DFT results

(110) TaNbMoMn surface (P4mm, no. 99), thickness t = 6.6 Å by MS0 => max. atomic spin moment m_s 3.370 μ_B
(110) Y4CN surface (Imma, no. 74), thickness t = 5.0 Å by LDA => WF 2.0 eV
fluorite-type PtSn2, Ca substitutional on Pt, 1 out of 8 by PET-OMat-S (machine-learned potential) => substitution energy 1.9 eV
KTaO3 (Pm-3m) by PBEsol => bulk modulus K 204 GPa [lab value: bulk modulus 235 GPa (cubic perovskite, adiabatic)]
RbKSc2S4 (P-6m2), neutral S vacancy (site 2 of 2), 32-atom cell by r2SCAN (remark: doubtful) => total spin moment m_s of the cell 0.219 μ_B, max. atomic spin moment m_s 0.017 μ_B
Ag2W2O7 (P-1), V substituting for W (5-fold site), 1 in 8 by r²SCAN+SOC (remark: doubtful: it includes the strain energy of another functional's geometry) => substitution energy 0.7 eV
As5P (Aem2, no. 39), ultrathin sheet, 1L by rev-vdW-DF2 => direction-averaged hole mass m_h (harmonic mean) 0.165 m_0
ordered Cd0.6Zn0.4Se (Cm, no. 8) by HSE06 => calculated electronic band gap 1.7 eV [lab value: Cd0.6Zn0.4Se (alloy, hexagonal wurtzite, P63mc): band gap 2.2 eV (film, 300 K, optical transmission)]